DFT results

| Crystal | Space group | Functional | Result | lab value |
|---|---|---|---|---|
| hexagonal Al1 Ti1 Zn1 | P-6m2 | HSE06 hybrid DFT | elastic constant C13 56.00 GPa; elastic constant C33 224.5 GPa; elastic constant C44 98.32 GPa; Poisson's ratio (Hill average) 0.198; longitudinal speed of sound in a polycrystal 6.853 km/s; transverse speed of sound in a polycrystal 4.207 km/s | - |
| tetragonal lithium gallium selenide | P-4m2 | QSGW | calculated smallest direct gap 3.413 eV | LiGaSe2 (Pna21): band gap = 3.3 eV (powder, diffuse reflectance) |